DFT results

TaNO (space group C2/m), +1.6% uniaxial strain along [001] | PBEsol | V/N 14 A^3/atom; vs experimental value: unstrained TaNO (C2/m): volume 13.51 Å³/atom (diffraction)
ordered In0.25Al0.75N (space group #156), at 15 GPa | PBE+D3(BJ) | conduction-band effective mass 0.37 m0
Fe2 Mn1 (space group #164) | PBEsol | electronic density of states near the Fermi level (within about 0.2 eV) 1.559 states/eV per atom | ⟨vF⟩ 3.061 10⁵ m/s
As2 In3 P4 Sb3 (space group #8) | PBE | heat of formation 0.1 eV atom⁻¹
ordered Hg0.5Zn0.5O (space group #156), on the lattice of CdZnO2 | PBEsol | average nearest-neighbor distance ⟨dNN⟩ 1.994 Å | mean distance d_avg of the 4 nearest atoms from the Hg site 2.211 Å
VMoO5 (space group I4mm) | PBEsol | electronic density of states near the Fermi level (within about 0.2 eV) 0.301 states/eV per atom
cubic ZnS | PBE | calculated Eg 2.2 eV; vs experimental value: band gap 3.6 eV (sphalerite)
YAlN2 (space group P4/mmm) | MACE-MPA-0 (machine-learned potential) | lowest optical phonon frequency at Γ (imaginary shown as negative) -346.2 cm⁻¹
O6 Sn1 Sr1 Ti2 (space group #225) | MACE-MPA-0 (machine-learned potential) | heat of formation -2.8 eV atom⁻¹
O6 S1 W1 (space group #123), at 3 GPa | PET-MAD-S 1.6 (machine-learned potential) | V/N 12 A^3/atom
Ge1 O4 Ti1 (space group #65), at 7.5 GPa | PBEsol (remark: doubtful) | static dielectric constant 44
Li3 P1 S4 (space group #121), at 2.5 GPa | PET-OMAD-S (machine-learned potential) | V/N 18 A^3/atom
CaLaMn2O6 (space group Fm-3m) | PBE | net magnetic moment μ 0.7 μ_B/atom
Ce3 In1 O1 (space group #221) | MACE-MPA-0 (machine-learned potential) | G_VRH 35.77 GPa | VRH-averaged elastic modulus E 91.92 GPa | second-order elastic constant C11 126.6 GPa | second-order elastic constant C12 43.47 GPa | second-order elastic constant C44 32.35 GPa | Poisson's ratio (Hill) 0.285
Mg2 O6 Si1 Ti1 (space group #148), R-3 order with 100% unlike pairs | PBEsol | heat of formation -2.9 eV atom⁻¹
spinel CdCr2Se4 | PBE | maximum local spin moment 2.997 Bohr magnetons | Poisson's ratio (Hill) 0.332 | longitudinal wave speed cL in a polycrystal 4.257 km s⁻¹ | polycrystalline shear wave velocity 2.136 km s⁻¹ | θD^el 251.1 K; vs experimental value: Debye temperature 237 K (polycrystal, calorimetric, low-temperature heat capacity)
Al1 Co1 Ni1 (space group #216), -2.25% biaxial strain in the (001) plane, other dimensions held | PBE | electronic density of states near the Fermi level (within about 0.2 eV) 1.491 states/eV per atom | ⟨vF⟩ 1.739 10⁵ m/s | spin polarisation in the vicinity of the Fermi level -65.81 % | maximum local spin moment 0.776 Bohr magnetons | ΔE vs. the undeformed cell 13.96 meV per atom | mean in-plane stress (negative in compression) -6.902 GPa
Sc1 Se2 Te2 V1 (space group #187), +2% biaxial strain in the (0001) plane, other dimensions held | PBE+D3(BJ) | electronic density of states near the Fermi level (within about 0.2 eV) 0.567 states/eV per atom | spin polarisation in the vicinity of the Fermi level -23.50 % | maximum local spin moment 0.937 Bohr magnetons | ΔE vs. the undeformed cell 5.511 meV per atom | mean in-plane stress (negative in compression) 1.938 GPa
Ge1 Mo1 (space group #198) | PBEsol | electronic density of states near the Fermi level (within about 0.2 eV) 0.730 states/eV per atom
Ba2 La1 O6 Sb1 (space group #148), +2% biaxial strain in the (0001) plane | r²SCAN (remark: doubtful) | orientationally averaged effective hole mass (harmonic average) 6.138 m0
Al1 C1 Ni3 (space group #221) | PBE+SOC | electronic density of states near the Fermi level (within about 0.2 eV) 0.434 states/eV per atom
orthorhombic PdGe, -1% biaxial strain in the (010) plane | optB88-vdW | electronic density of states near the Fermi level (within about 0.2 eV) 0.279 states/eV per atom
Si5Ge2Sn3 (space group R3m), -4.5% biaxial strain in the (0001) plane | GFN1-xTB (tight binding) | V/N 24 A^3/atom
CuCo2S4 (space group Fd-3m), at 10 GPa | CHGNet 0.3.0 (machine-learned potential) | lowest optical phonon frequency at Γ (imaginary shown as negative) 93.42 cm⁻¹